Calculated properties

LDA predicts that rhombohedral AgInSc4Zn2 (space group R-3m, #166) has an electronic density of states near the Fermi level (within about 0.4 eV) of 0.915 states/eV per atom.
r2SCAN gives the (001) surface plane of monoclinic N3Sr2Ta (space group C2/c, #15) (12.5 Å thin film) a calculated lowest direct bandgap of 2.187 eV.
r2SCAN predicts that rhombohedral Al4Co2CuRu (space group R-3m, #166) has an electronic density of states near the Fermi level (within about 0.4 eV) of 0.544 states/eV per atom.
PET-OMat-S (machine-learned potential) predicts that rhombohedral CsI5Rb4 (space group R-3m, #166) has a shear modulus (VRH average) of 4.42 GPa, a VRH Young's modulus of 11.38 GPa, a single-crystal elastic constant C11 of 14.48 GPa, a single-crystal elastic constant C12 of 5.13 GPa, a single-crystal elastic constant C13 of 7.05 GPa and a single-crystal elastic constant C33 of 12.44 GPa.
HSE12s gives the (100) surface of InAl2NP2 (space group Imm2) (5.6 Å film) an ionization energy of 5.90 eV.
r2SCAN-L predicts that the (100) surface plane of tetragonal AlPd2 (space group I4/mmm, #139) (13.2 Å thin film) has a work function φ of 4.29 eV.
PBEsol predicts that the (001) surface plane of monoclinic CuNi2 (space group C2/c, #15) (10.1 Å thin film) has an average nearest-neighbor distance of 2.431 Å, a z_max − z_min of the slab's atomic positions of 8.193 Å and a minimum nearest-neighbour distance of 2.405 Å.
HSE06 gives monoclinic AlAs6Ga6InSb2 (space group Pm, #6) a strong-absorption edge at α = 10 × 10⁴ cm⁻¹ of 2.354 eV, a reflectance R at λ = 589 nm of 34.84 %, a refractive index at a wavelength of 589 nm of 3.860, a 589 nm extinction coefficient of 0.273, a refractive index at a wavelength of 193 nm of 1.505 and a 193 nm extinction coefficient of 2.812.
HSE06 predicts that a C atom occupying a N lattice site (site 4 of 6) in trigonal Hf3N6NbTa2 (space group P3m1, #156) (1 out of 24) has a substitution energy of 1.15 eV.
When undoped MgMoO4 (C2/m) is measured, the band gap is 4.97 eV (single crystal, optical absorption edge). HSE06 gives a Ca atom occupying a Mg lattice site in wolframite-type MgMoO4 (1 out of 4) a calculated widest gap in the density of states around EF of 4.039 eV and a calculated gap between the highest occupied and lowest unoccupied levels of 4.039 eV.
HSE06 predicts that the (11-20) surface of Ag4Al3 (space group R3m) (4.4 Å film) (remark: doubtful: it includes the strain energy of another functional's geometry) has a surface formation energy of 0.99 J m-2.
HSE06 gives the (100) surface plane of monoclinic MoTa5 (space group C2/m, #12) (4.9 Å thin film) (remark: doubtful: it includes the strain energy of another functional's geometry) a surface formation energy of 2.75 J m-2.